DFT results

According to r2SCAN+rVV10, YTlTe2 (R3m) has a hole mass (harmonic mean over directions) of 0.237 m_e.
At the PET-OMat-S (machine-learned potential) level, Al2InScN4 (C2/m) shows a formation energy of -0.95 eV per atom.
According to PBEsol, zinc-blende HgTe (external pressure of 8 GPa) has a volume of 30.2 Å³ per atom. When HgTe (F-43m) at ambient pressure is measured, the volume is 33.70 Å³/atom (diffraction).
At the r2SCAN level, GaIr2Sc (Fm-3m) shows a density of states within about 0.2 eV of the Fermi level of 0.093 states/eV per atom.
At the SevenNet-l3i5+D3(BJ) (machine-learned potential) level, ZnHgSeTe (R3m) shows a formation energy of -0.30 eV per atom.
According to PBEsol, Cs2K2OBr2 (I4/mmm) has an elastic constant C13 of 5.45 GPa, an elastic constant C33 of 25.10 GPa, an elastic constant C44 of 2.15 GPa and a Poisson's ratio (Hill average) of 0.316.
At the r2SCAN+D3(BJ)-ATM level, Mo2Ti2S5Te3 (P3m1) shows a density of states within about 0.4 eV of the Fermi level of 0.398 states/eV per atom.
At the r2SCAN level, AlBN2 (P-4m2) (sheared by +1.5% between the [100] and [001] axes) shows a mean distance to the nearest neighbour of 1.688 Å, a shortest distance from B to its first shell of neighbours of 1.636 Å and a longest distance from B to its first shell of neighbours of 1.663 Å.
According to HSE06, Si4C3Ge (Pmm2) (external pressure of 12 GPa) has a volume of 11.5 Å³ per atom.
At the PBEsol level, La2Hf2O7 (C2/m) shows an elastic Debye temperature of 254.8 K.
At the MACE-MPA-0 (machine-learned potential) level, SnSr2Se3 (P-3m1) shows a bulk modulus of 42 GPa.
According to LAK, Ba4SiGe (R-3m) (remark: doubtful: it includes the strain energy of another functional's geometry) has a formation energy of -0.42 eV per atom.
At the r2SCAN level, Ti2ScB6 (P6/mmm) shows a volume of 9.0 Å³ per atom.
According to MS-B86bl, TiPtCuAl (F-43m) has a formation energy of -0.79 eV per atom.
According to LDA, AgPCO (P21/m) (remark: doubtful) has a mean electronic relative permittivity of 5.957 and a long-wavelength refractive index (mean over directions) of 2.441.
At the LDA level, L10 PdMn (P4/mmm) (ε_biax = -0.5% in the (001) plane) shows a calculated band gap of 0.00 eV.
At the HSE06 level, PtNiGe2Si2 (R-3m) shows a density of states within about 0.2 eV of the Fermi level of 0.269 states/eV per atom.
According to PBEsol, IrNiSi4 (P4/mmm) has a density of states within about 0.2 eV of the Fermi level of 0.191 states/eV per atom, a shear modulus (Hill average) of 54.00 GPa, a Young's modulus (Hill average) of 147.4 GPa, an elastic constant C11 of 264.4 GPa, an elastic constant C12 of 109.6 GPa and an elastic constant C13 of 161.9 GPa.
According to PET-MAD-S 1.6 (machine-learned potential), Ag2MgSr3 (P4/mmm) has a volume of 31.7 Å³ per atom.
At the CAM-B3LYP level, GaSc4N5 (R-3m) shows a calculated smallest direct gap of 5.397 eV.
At the WC level, delta-YH2 shows a density of states within about 0.4 eV of the Fermi level of 0.227 states/eV per atom.
At the PET-OMat-S (machine-learned potential) level, HgPd5 (Cmmm) shows a formation energy of -0.08 eV per atom.
According to evGW0@r2SCAN, TiSrSi2O7 (Cmcm) (+1.5% [001] uniaxial strain, lateral dimensions fixed) has a calculated smallest direct gap of 7.657 eV.
At the r2SCAN+D3(BJ) level, α-Al2SrO4 (remark: without LO-TO splitting) shows a highest zone-center phonon frequency of 907 cm⁻¹.